First-principles data

With optB88-vdW, we obtain for rock-salt lithium fluoride a P-wave velocity of 7.37 km s⁻¹, a transverse sound velocity v_t of 4.49 km s⁻¹ and a θ_D of 731 K. When it is measured, the longitudinal speed of sound is 7.16 km/s, the transverse speed of sound is 4.308 km/s (rock salt, 298 K, adiabatic, Hill average from single-crystal constants, ultrasonic pulse) and the Debye temperature is 732 K (measured at about half the Debye temperature).
With r2SCAN+D4, we obtain for half-Heusler TiCoSb (F-43m) a magnetic moment of 0.00 μB/atom.
With rVV10, we obtain for monocalcium dialuminate (C2/c) an E_f of -3.25 eV/atom. In experiments on CaAl4O7 (C2/c), the formation enthalpy is -950.7 kcal/mol, or -3.436 eV/atom (298 K).
Calculations on ThSi2-type uranium disilicide with optB88-vdW yield an E_f of -0.26 eV/atom. As measured, it has a formation enthalpy of -128.1 kJ/mol (tellurium reaction calorimetry).
Calculations on yttrium hexaboride (Pm-3m) with r2SCANh yield a modulus of elasticity in shear (isotropic) of 84.2 GPa, an isotropic Young's modulus of 219 GPa, an isotropic Poisson ratio ν of 0.299, an elastic stiffness c11 of 488 GPa, an elastic stiffness c12 of 28.8 GPa and an elastic stiffness c13 of 28.8 GPa. As measured, it has a Young's modulus of 383 GPa.
Calculations on defect chalcopyrite mercury selenogallate (I-4) with GGA-PBE yield an E_f of -0.51 eV/atom.
With revPBE+D3, we obtain for rubidium metaborate (R-3c) a unit-cell edge length a of 13.354 Å and a lattice parameter c of 7.763 Å. Experiment gives RbBO2 (R-3c) a = 13.21, c = 7.78 Å.
Calculations on CsTa₃O₁₂Se₂ (P-3m1) with HSEsol yield an average volume per atom of 15.5 Å³ per atom. As measured, it has a volume of 15.47 Å³/atom (293 K, diffraction).
With LDA, we obtain for D022 Ni₃V a unit-cell edge length a of 3.444 Å and a lattice parameter c of 7.036 Å. Experiment gives Ni3V (I4/mmm) a = 3.54, c = 7.22 Å (D0_22).
With r²SCAN, we obtain for lillianite (Bi₂Pb₃S₆) an E_coh of 3.34 eV/atom.
With AM05, we obtain for cubic perovskite calcium titanium trioxide a unit-cell edge length a of 3.845 Å. Measurements on it find a = 3.81 Å (perovskite (E2_1), indexed as cubic perovskite type).
Calculations on Sm2Ti2O5S2 (I4/mmm) (on the r2SCAN structure) with B3LYP (remark: 4f levels left out) yield a computed energy gap of 2.25 eV. In experiments on it, the band gap is 2.0 eV.
Calculations on B2 ZrCo (Pm-3m) with vdW-DF-cx yield an average volume per atom of 15.5 Å³ per atom. In the lab, ZrCo (Pm-3m) shows a volume of 16.29 Å³/atom (diffraction).
With r²SCAN, we obtain for orthorhombic calcium metastannate a unit-cell edge length a of 5.685 Å and a lattice parameter c of 5.512 Å. When CaSnO3 (Pnma) is measured, a = 3.93 Å (E2_1 (perovskite type), on the paper's own axes).
Calculations on CdSiP2 (I-42d) with PBE+D3 yield an average volume per atom of 20.9 Å³ per atom.
With vdW-DF2, we obtain for magnesium tetraboride (Pnma) an average volume per atom of 9.1 Å³ per atom. Experiment gives it a volume of 9.04 Å³/atom (diffraction).
Calculations on lithium manganese(II) phosphate (Pnma) with r2SCAN+D4, with HSE06's ε∞ yield a static ε_r of 9.1.
With GGA-PBEsol, we obtain for CsSbS₂ (P2₁/c) an E_f of -0.75 eV/atom.
Calculations on Nb₂K₄S₁₁ (Pca2₁) (at the r2SCAN+rVV10 geometry) with G0W0 from r2SCAN yield a computed E_g (direct) of 2.87 eV.
Calculations on lithium trivanadate (P2₁/m) with LAK yield a computed energy gap of 1.95 eV.
With optB86b-vdW, we obtain for orthorhombic I (Cmce) a P-wave velocity of 2.32 km s⁻¹, a transverse sound velocity v_t of 1.38 km s⁻¹ and a θ_D of 119 K. Measurements on it find a Debye temperature of 105 K (from measurements near half the Debye temperature).
With vdW-DF-cx, we obtain for C15 ZrFe2 (Fd-3m) a unit-cell edge length a of 6.940 Å. When it is measured, a = 7.072 Å (C15 (MgCu2 type)).
Calculations on TmPO4 (I41/amd) with MS2, Reuss's bound, as under hydrostatic pressure yield a K_0 of 154 GPa. As measured, TmPO4 (I41/amd) has a bulk modulus of 144 GPa (zircon, 300 K, high-pressure XRD).
Calculations on cubic perovskite potassium metaniobate with r²SCAN yield a computed energy gap of 1.94 eV.